Task: estimate the PBEsol result for AgLuSSe (R-3m, #166).
Answer: lowest optical phonon at the zone centre (negative if imaginary) 50.35 cm⁻¹, mean electronic relative permittivity 9.224 and long-wavelength refractive index (mean over directions) 3.037

Task: estimate the r²SCAN+SOC result for CsLi2Cl3 (Immm, #71) (on the lattice of Li2TlCl3).
Answer: computed smallest direct gap 6.176 eV

Task: estimate the r²SCAN50+SOC result for Zn6Se5O (Pm, #6) (on the lattice of Zn6S5O).
Answer: computed smallest direct gap 3.698 eV

Task: estimate the PBEsol result for C3Si (Pmma) (remark: without LO-TO splitting).
Answer: highest zone-center phonon frequency 1106 cm⁻¹

Task: estimate the optPBE-vdW result for IrMn3Hf2 (R-3m, #166) (remark: not the ground state; doubtful).
Answer: formation energy -0.47 eV per atom

Task: estimate the PET-OMAD-S (machine-learned potential) result for TiAuAgCs2S4 (C222, #21) (at 1 GPa).
Answer: volume 25.5 Å³ per atom

Q: What does PBEsol give for BiMgS2I (C2/m, #12) (remark: without LO-TO splitting)?
A: The highest zone-center phonon frequency is 307 cm⁻¹.

Q: What does N12 give for Au3Ta (I4/mmm, #139)?
A: The formation energy is 0.08 eV per atom.

Experiment gives InPd3 (I4/mmm) a formation enthalpy of -212.6 kJ/mol (powder, 320 K, liquid-tin solution calorimetry).
Task: estimate the HSE06 result for InPd3 (Pmmn, #59).
Answer: formation energy -0.64 eV per atom

Task: estimate the LDA result for ZnNaRb2F6 (Fm-3m, #225) (remark: doubtful: the average over energy may be far from the value at the Fermi level itself, and can even change the other way).
Answer: density of states within about 0.2 eV of the Fermi level 0.852 states/eV per atom

Task: estimate the r2SCAN result for SnCa4GeP4 (Cm, #8).
Answer: density 3.357 g/cm³, mean distance to the nearest neighbour 2.654 Å, lattice constant a 19.36 Å, lattice constant b 3.865 Å, lattice constant c 6.287 Å and β of the conventional cell 90.65 °

Q: What does PBEsol give for IrCo2 (P-6m2, #187) (remark: not the ground state)?
A: The density is 14.44 g/cm³, the mean distance to the nearest neighbour is 2.493 Å, the lattice constant a is 2.607 Å, the lattice constant c is 12.12 Å and the mean distance from the Co site to its 12 nearest neighbours is 2.552 Å.

Q: What does PET-OMat-S (machine-learned potential) give for PtCu2Ru3Zr3Sc3 (Imm2, #44)?
A: The volume is 17.4 Å³ per atom.

Task: estimate the PBEsol result for Al3CoMg2 (P6_3/mmc, #194).
Answer: density of states within about 0.4 eV of the Fermi level 0.505 states/eV per atom, shear modulus (Hill average) 52.70 GPa, Young's modulus (Hill average) 132.0 GPa, elastic constant C11 148.9 GPa, elastic constant C12 61.15 GPa and elastic constant C13 49.26 GPa

Q: What does r2SCAN give for Ca2MgN6C6O6 (R-3)?
A: The computed band gap is 4.76 eV.

In experiments on NbAs (I41md), the volume is 17.39 Å³/atom (diffraction).
Q: What does mBEEF give for NbAs (P-6m2, #187)?
A: The volume is 17.0 Å³ per atom.

Q: What does optB86b-vdW give for PtSnTiSe6 (P312, #149)?
A: The volume is 23.9 Å³ per atom.

Q: What does PET-MAD-S 1.6 (machine-learned potential) give for In3AlPAs3 (P3m1)?
A: The formation energy is -0.41 eV per atom.

Q: What does LDA give for Na5BrI4 (I4/mmm, #139)?
A: The mean electron effective mass is 0.27 electron masses.

As measured, Si (cubic, Fd-3m) at ambient pressure has a band gap of 1.12 eV (298 K).
Task: estimate the r2SCAN result for Si (C2/m) (at 2 GPa).
Answer: computed band gap 0.39 eV

Experimentally, Au2Ti (I4/mmm) has a volume of 16.74 Å³/atom (diffraction).
Q: What does HSE06 give for Au2Ti (I4/mmm, #139)?
A: The volume is 17.0 Å³ per atom.

Q: What does HSE06 give for Li10N3Br (P-6m2, #187) (-1% biaxial strain in the (0001) plane)?
A: The computed smallest direct gap is 2.828 eV, the energy relative to the unstrained cell is 1.376 meV/atom and the mean in-plane stress, positive in tension is -1.347 GPa.

Task: estimate the SCAN result for HgGa4P4Te (R3m) (remark: doubtful: it includes the strain energy of another functional's geometry).
Answer: formation energy -0.30 eV per atom

Experiment gives CoSb2 (P21/c) a band gap of 0.17 eV (thermal gap).
Q: What does LDA (VWN) give for CoSb2 (I4/mcm)?
A: The computed band gap is 0.00 eV.